Calculated properties

CuAl3As2S2 (P-4m2)
functional: PBEsol
remark: doubtful
mean electronic relative permittivity: 8.256
long-wavelength refractive index (mean over directions): 2.873

Sc3Hf3MnTeSe (P-6), ferromagnetic configuration
functional: WC
remark: doubtful: it includes the strain energy of another functional's geometry
formation energy: -0.7 eV per atom

Sc6SnGeN (F-43m)
functional: PET-OMat-S (machine-learned potential)
formation energy: -0.8 eV per atom

α-PbO2-type GeO2 (Pbcn), -3% biaxial strain in the (010) plane, other dimensions held
functional: LDA
theoretical smallest direct gap: 2.466 eV
measured: unstrained GeO2 (rutile, P42/mnm): band gap = 4.6 eV (single crystal, spectroscopic ellipsometry)